Simulation summary

Measurements on CdSnAs2 (I-42d) find a Young's modulus of 75 GPa. optB86b-vdW gives chalcopyrite cadmium tin arsenide a rigidity modulus μ of the isotropic aggregate of 22.6 GPa, a Young's modulus of a randomly oriented polycrystal of 59.0 GPa, an aggregate Poisson's ratio of 0.308, a single-crystal elastic constant C11 of 70.7 GPa, a single-crystal elastic constant C12 of 41.7 GPa and a single-crystal elastic constant C13 of 41.8 GPa.
HSEsol gives spinel cadmium chromium sulfide [Fd-3m] an E_f of -1.0 eV/atom.
AM05 predicts that CeCu2Si2 [I4/mmm] has a rigidity modulus μ of the isotropic aggregate of 81.6 GPa, a Young's modulus of a randomly oriented polycrystal of 202 GPa, an aggregate Poisson's ratio of 0.239, a single-crystal elastic constant C11 of 232 GPa, a single-crystal elastic constant C12 of 58.7 GPa and a single-crystal elastic constant C13 of 93.4 GPa.
Experimentally, GeS (Pnma) has a volume of 20.48 Å³/atom (diffraction). GGA-PBEsol gives orthorhombic germanium monosulfide [Pnma] a V/N of 20 Å3/atom.